| crystal | symmetry | case | theory | remark | result | experimental value |
|---|---|---|---|---|---|---|
| β-CuSe | - | under biaxial strain of -0.8% in the (001) plane | DFT-PBE | - | DOS near E<sub>F</sub> (about ±0.4 eV) 0.340 states/eV per atom | - |
| In6GaSb7 | R3m | -0.8% biaxial strain in the (0001) plane | DFT-r2SCAN | doubtful | DOS near E<sub>F</sub> (about ±0.4 eV) 0.030 states/eV per atom | - |
| hexagonal Laves phase TiFe<sub>2</sub> | - | under biaxial strain of -1.5% in the (0001) plane | LAK | doubtful | DOS near E<sub>F</sub> (about ±0.4 eV) 0.560 states/eV per atom; spin polarization near E<sub>F</sub> -2.17 %; maximum atom-resolved spin moment 2.412 μ_B | TiFe2 (P63/mmc): ordered moment 1.4 μB (for Fe, the largest, on the 6h site, at 4 K) |
| IrNi<sub>5</sub>Cu<sub>2</sub>Al<sub>8</sub> | Cmmm | under biaxial strain of +2% in the (001) plane | DFT-r2SCAN | - | DOS near E<sub>F</sub> (about ±0.4 eV) 0.354 states/eV per atom; energy relative to the unstrained structure 9.895 meV per atom; average in-plane stress (tensile positive) 6.199 GPa | - |
| Ga<sub>6</sub>SbBi<sub>5</sub> | Cm | -4.5% strain along [010], no Poisson relaxation | DFT-PBEsol | - | DOS near E<sub>F</sub> (about ±0.4 eV) 0.089 states/eV per atom; applied uniaxial stress (σ > 0 for tension) -3.899 GPa | - |
| GeSiC<sub>2</sub> | P3m1 | - | DFT-r2SCAN | - | DOS near E<sub>F</sub> (about ±0.4 eV) 0.162 states/eV per atom | - |
| Re<sub>2</sub>MoO<sub>9</sub> | P4/mmm | - | DFT (LDA) | - | DOS near E<sub>F</sub> (about ±0.4 eV) 0.162 states/eV per atom | - |
| IrPdNi₆Si₈ | Pm | - | LAK | - | DOS near E<sub>F</sub> (about ±0.4 eV) 0.257 states/eV per atom | - |